Calculated properties

Crystal, Symmetry, Case, Method, V/N [Å^3/atom], experiment
Sr2TiNbO6, P4/mmm, +1.5% biaxial strain in the (001) plane, MACE-MPA-0 (machine-learned potential), 13.3, -
η2-AlCu, C2/m, -, PET-OMAD-S (machine-learned potential), 13.6, volume 14.03 Å³/atom (diffraction)
SrSi2, P4132, -, r2SCAN meta-GGA, 23.4, volume 23.04 Å³/atom (diffraction)
CoCuAl3, P3m1, +2% biaxial strain in the (11-20) plane, DFT (PBEsol), 14.2, -
BiCsSeTe, Pmm2, -, SevenNet-l3i5 (machine-learned potential), 53.2, -
NiCoFe2, Pmmm, -1% uniaxial strain along [010], DFT (PBEsol), 10.9, -
Co3Ti3Ge2Si, P-6, +2% biaxial strain in the (0001) plane, SevenNet-0 (machine-learned potential), 13.7, -
Ga2PdLi, Fm-3m, -, DFT (PBEsol), 14.1, volume 13.87 Å³/atom (diffraction)
Sc3YO6, R3, +1.6% uniaxial strain along [0001], SevenNet-0+D3(BJ) (machine-learned potential), 12.9, -
TiZrN2, P2/m, -, r2SCAN meta-GGA, 10.8, -
Ga6AlN3As4, R3m, +2% biaxial strain in the (0001) plane, r²SCAN+D3(BJ), 17.9, -
Ga4P3As, Amm2, at 6 GPa, PBE+D3, 19.7, -
ZnMgTe2, P3m1, -, DFT (PBE), 32.0, -
brookite titanium dioxide, Pbca, +3% biaxial strain in the (100) plane, DFT (PBE), 11.3, unstrained TiO2 (Pbca): volume 10.72 Å³/atom (diffraction)
LaYAl2O6, R32, -2% biaxial strain in the (0001) plane, PET-MAD-S 1.6 (machine-learned potential), 10.2, -
scandium oxide (Sc2O3), R-3c, -, DFT (PBEsol), 11.5, Sc2O3 (Ia-3): volume 11.92 Å³/atom (diffraction)